First-principles data

Q: What does r²SCAN+rVV10 give for hexagonal InBN2 [P-6m2, hexagonal]?
A: The density ρ is 4.245 g/cm^3, the average distance from each atom to its closest neighbor is 1.865 Å, the cell parameter a is 3.229 Å, the unit cell dimension c is 6.654 Å and the mean In-site bond distance (CN = 3) is 1.865 Å.

Q: What does DFT (PBE) give for ZrRuN2 [P-6m2]?
A: The density ρ is 8.196 g/cm^3, the average distance from each atom to its closest neighbor is 2.228 Å, the cell parameter a is 3.143 Å, the unit cell dimension c is 5.217 Å and the mean Ru-site bond distance (CN = 6) is 2.220 Å.

Task: estimate the DFT (PBEsol) result for Ni4Cu3In7 [P3m1] (at 5 GPa) (remark: doubtful).
Answer: density ρ 8.702 g/cm^3, average distance from each atom to its closest neighbor 2.604 Å, shortest In–neighbor distance in the first coordination shell 2.580 Å, maximum distance from In to its first-shell neighbors 3.385 Å and relative volume change -11.77 %

Q: What does DFT (PBE) give for cubic Co3Fe [Pm-3m, cubic]?
A: The density ρ is 8.696 g/cm^3, the average distance from each atom to its closest neighbor is 2.504 Å, the cell parameter a is 3.542 Å and the mean Co-site bond distance (CN = 12) is 2.504 Å.

Q: What does DFT (PBEsol) give for hexagonal Ge6SiO8 [P63mc, hexagonal]?
A: The density ρ is 4.120 g/cm^3, the average distance from each atom to its closest neighbor is 1.825 Å, the cell parameter a is 6.972 Å, the unit cell dimension c is 11.33 Å and the mean Ge-site bond distance (CN = 2) is 1.917 Å.

Q: What does DFT (r2SCAN) give for rhombohedral CaLa2TiO6 [R-3, rhombohedral]?
A: The density ρ is 5.617 g/cm^3, the average distance from each atom to its closest neighbor is 2.081 Å, the cell parameter a is 5.861 Å, the unit cell dimension c is 13.77 Å and the mean Ca-site bond distance (CN = 6) is 2.285 Å.

Q: What does DFT (PBEsol) give for hcp Ta [P63/mmc, hexagonal]?
A: The density ρ is 16.55 g/cm^3, the average distance from each atom to its closest neighbor is 2.873 Å, the cell parameter a is 2.873 Å, the unit cell dimension c is 5.079 Å and the shortest Ta nearest-neighbor distance is 2.873 Å.
In experiments on Ta (Im-3m), the density is 16600 kg/m³ (at STP).

Q: What does DFT (PBE) give for Sn2ZnSe3 [I4/mmm]?
A: The density ρ is 5.771 g/cm^3, the average distance from each atom to its closest neighbor is 2.647 Å, the cell parameter a is 4.229 Å, the unit cell dimension c is 17.37 Å and the mean Sn-site bond distance (CN = 6) is 3.025 Å.

Q: What does DFT (PBE) give for trigonal ordered Ge0.5Si0.5C [P3m1, trigonal]?
A: The density ρ is 4.569 g/cm^3, the average distance from each atom to its closest neighbor is 1.926 Å, the cell parameter a is 3.174 Å, the unit cell dimension c is 15.59 Å and the mean Ge-site bond distance (CN = 4) is 1.968 Å.

Q: What does DFT (PBE) give for TlYS2 [R-3m]?
A: The density ρ is 5.620 g/cm^3, the average distance from each atom to its closest neighbor is 2.882 Å, the cell parameter a is 4.029 Å, the unit cell dimension c is 22.53 Å and the mean Tl-site bond distance (CN = 6) is 3.251 Å.
Experimentally, it has a = 4.04, c = 22.47 Å (alpha-NaFeO2 type).

Task: estimate the DFT (PBEsol) result for calcite-type MnCO3.
Answer: density ρ 3.816 g/cm^3, average distance from each atom to its closest neighbor 1.469 Å, cell parameter a 4.750 Å, unit cell dimension c 15.36 Å and mean Mn-site bond distance (CN = 6) 2.164 Å
In the lab, it shows a density of 3.7 g/cm³ (hexagonal, 298 K) and a = 4.74 Å (rhodochrosite).

Q: What does DFT (PBEsol) give for tetragonal Sr2ZrNbO6 [P4/mmm, tetragonal]?
A: The density ρ is 5.581 g/cm^3, the average distance from each atom to its closest neighbor is 2.193 Å, the cell parameter a is 4.074 Å, the unit cell dimension c is 8.164 Å and the mean Nb-site bond distance (CN = 5) is 2.021 Å.

Task: estimate the DFT (PBE) result for orthorhombic ordered Zr0.5Hf0.5Se2 [Cmmm, orthorhombic].
Answer: density ρ 6.084 g/cm^3, average distance from each atom to its closest neighbor 2.641 Å, cell parameter a 9.132 Å, unit-cell parameter b 9.143 Å, unit cell dimension c 3.828 Å and mean Zr-site bond distance (CN = 6) 2.689 Å

Task: estimate the DFT (PBEsol) result for monoclinic Ga2Al2N3P [Pm, monoclinic].
Answer: density ρ 4.273 g/cm^3, average distance from each atom to its closest neighbor 1.966 Å, cell parameter a 5.417 Å, unit-cell parameter b 3.314 Å, unit cell dimension c 5.766 Å and β angle of the conventional unit cell 90.01 degrees

Q: What does DFT (PBEsol) give for Ag5PBr2 [R-3m]?
A: The density ρ is 7.021 g/cm^3, the average distance from each atom to its closest neighbor is 2.634 Å, the cell parameter a is 4.284 Å, the unit cell dimension c is 32.60 Å and the mean P-site bond distance (CN = 8) is 2.531 Å.

Task: estimate the DFT (PBEsol) result for orthorhombic PdAuBi4Sb4 [C222, orthorhombic].
Answer: density ρ 10.07 g/cm^3, average distance from each atom to its closest neighbor 2.853 Å, cell parameter a 6.482 Å, unit-cell parameter b 12.41 Å, unit cell dimension c 6.672 Å and mean Bi-site bond distance (CN = 4) 3.052 Å

Q: What does DFT (PBEsol) give for tetragonal Al5InN6 [P4/mmm, tetragonal]?
A: The density ρ is 5.037 g/cm^3, the average distance from each atom to its closest neighbor is 1.996 Å, the cell parameter a is 2.965 Å, the unit cell dimension c is 12.52 Å and the mean Al-site bond distance (CN = 6) is 2.078 Å.

Q: What does DFT (PBEsol) give for cubic MgMnTi4O8 [F-43m, cubic]?
A: The density ρ is 4.400 g/cm^3, the average distance from each atom to its closest neighbor is 1.978 Å, the cell parameter a is 8.443 Å and the mean Mn-site bond distance (CN = 4) is 1.942 Å.

Q: What does PBE+D3(BJ) give for monoclinic NbWN2Cl2 [Cm, monoclinic]?
A: The density ρ is 6.896 g/cm^3, the average distance from each atom to its closest neighbor is 2.184 Å, the cell parameter a is 11.16 Å, the unit-cell parameter b is 3.077 Å, the unit cell dimension c is 5.334 Å and the β angle of the conventional unit cell is 98.90 degrees.

Q: What does DFT (PBEsol) give for Sr2BiNbO6 [Pmm2]?
A: The density ρ is 5.718 g/cm^3, the average distance from each atom to its closest neighbor is 2.084 Å, the cell parameter a is 3.977 Å, the unit-cell parameter b is 7.819 Å, the unit cell dimension c is 5.353 Å and the mean Sr-site bond distance (CN = 8) is 2.758 Å.

Task: estimate the r²SCAN+D3(BJ) result for rhombohedral ReSSe [R3m, rhombohedral].
Answer: density ρ 8.755 g/cm^3 and average distance from each atom to its closest neighbor 2.425 Å

Q: What does DFT (PBE) give for tetragonal SrCaSn2O6 [P4/mmm, tetragonal]?
A: The density ρ is 5.600 g/cm^3, the average distance from each atom to its closest neighbor is 2.208 Å, the cell parameter a is 4.089 Å, the unit cell dimension c is 8.177 Å and the mean Sn-site bond distance (CN = 6) is 2.045 Å.

Task: estimate the DFT (PBEsol) result for rhombohedral RbBrF6 [R-3, rhombohedral].
Answer: density ρ 3.558 g/cm^3, average distance from each atom to its closest neighbor 2.023 Å, cell parameter a 7.708 Å, unit cell dimension c 7.602 Å and mean Rb-site bond distance (CN = 12) 3.036 Å
Experimentally, it has a = 7.576, c = 7.568 Å (K[AsF6] type, single crystal, 100 K, single-crystal XRD).

Task: estimate the DFT (LDA) result for SnPbSTe [R3m].
Answer: density ρ 5.735 g/cm^3, average distance from each atom to its closest neighbor 2.804 Å, cell parameter a 4.031 Å, unit cell dimension c 29.97 Å and mean Sn-site bond distance (CN = 3) 2.663 Å

Q: What does DFT (PBE) give for Pt2IrNiSi4 [Pm]?
A: The density ρ is 10.86 g/cm^3, the average distance from each atom to its closest neighbor is 2.395 Å, the cell parameter a is 5.449 Å, the unit-cell parameter b is 3.527 Å, the unit cell dimension c is 5.996 Å and the β angle of the conventional unit cell is 90.11 degrees.

Task: estimate the DFT (PBE) result for tetragonal CuBiS2 [P4/mmm, tetragonal].
Answer: density ρ 6.631 g/cm^3, average distance from each atom to its closest neighbor 2.703 Å, cell parameter a 3.949 Å, unit cell dimension c 5.406 Å and mean Cu-site bond distance (CN = 6) 2.763 Å
When CuBiS2 (emplectite, Pnma) is measured, the density is 6.38 g/cm³ (298 K).

Q: What does DFT (PBEsol) give for rhombohedral TiNbSi2 [R-3m, rhombohedral]?
A: The density ρ is 5.036 g/cm^3, the average distance from each atom to its closest neighbor is 2.522 Å, the cell parameter a is 3.563 Å, the unit cell dimension c is 17.72 Å and the mean Nb-site bond distance (CN = 6) is 2.552 Å.

Q: What does DFT (PBEsol) give for Na2InSn [F-43m]?
A: The density ρ is 4.520 g/cm^3, the average distance from each atom to its closest neighbor is 3.219 Å, the cell parameter a is 7.433 Å and the mean Sn-site bond distance (CN = 8) is 3.219 Å.

Task: estimate the DFT (PBE) result for tetragonal CeTi2Sn2Sb [P4mm, tetragonal].
Answer: density ρ 6.402 g/cm^3, average distance from each atom to its closest neighbor 2.984 Å, cell parameter a 4.297 Å, unit cell dimension c 8.360 Å and average Sn-site bond length (first coordination sphere) 3.008 Å

Task: estimate the DFT (PBE) result for orthorhombic Ba3HfZrSnO9 [Amm2, orthorhombic].
Answer: density ρ 7.020 g/cm^3, average distance from each atom to its closest neighbor 2.269 Å, cell parameter a 4.220 Å, unit-cell parameter b 5.941 Å, unit cell dimension c 17.82 Å and mean Hf-site bond distance (CN = 6) 2.098 Å

Task: estimate the DFT (PBEsol) result for AgAuSe [Cmcm].
Answer: density ρ 9.775 g/cm^3, average distance from each atom to its closest neighbor 2.538 Å, cell parameter a 4.469 Å, unit-cell parameter b 7.783 Å, unit cell dimension c 7.499 Å and mean Se-site bond distance (CN = 4) 2.541 Å

Q: What does DFT (PBEsol) give for ZrTiSe4 [P21/m]?
A: The density ρ is 5.957 g/cm^3, the average distance from each atom to its closest neighbor is 2.602 Å, the cell parameter a is 6.771 Å, the unit-cell parameter b is 3.784 Å, the unit cell dimension c is 10.43 Å and the β angle of the conventional unit cell is 108.3 degrees.